Computed values

Sr5CaCd4 in P4/mmm, -1% equibiaxial strain in (001) | r2SCAN | out-of-plane strain ε_⊥ for the (001) orientation 0.853 %
Ta4Au in I4/m | r2SCAN | D_calc 17.13 g/cm³ | mean nearest-neighbor separation 2.833 Å | lattice parameter a 7.153 Å | unit-cell parameter c 3.490 Å | average distance from the Au site to its 14 nearest neighbors 3.058 Å
ScAl3B2N6 in P3m1, under an applied pressure of 10 GPa | GLLB-SC | computed VBM–CBM gap 3.99 eV
KBa2O6Br in Fm-3m | MACE-MPA-0 (machine-learned potential) (remark: without LO-TO splitting) | ω_max(Γ) 630 cm-1
isoferroplatinum (FePt3), +0.8% equibiaxial strain in (001) | LDA (remark: not the ground state) | total magnetic moment per atom 1.02 μB per atom; vs lab value: unstrained Fe0.25Pt0.75 (alloy, Fm-3m): saturation moment per atom 0.94 μB (4.2 K, magnetization)
AuAgCl6 in P312, +2.25% equibiaxial strain in (0001) | PBEsol0 (remark: doubtful) | computed lowest direct band-gap energy E_dir 1.939 eV
Ta2Ni2GeSi in Pmc21 | r2SCAN | computed VBM–CBM gap 0.00 eV
NbRu3O8 in C2/m | revTPSS (remark: doubtful: it includes the strain energy of another functional's geometry) | formation energy -1.31 eV atom⁻¹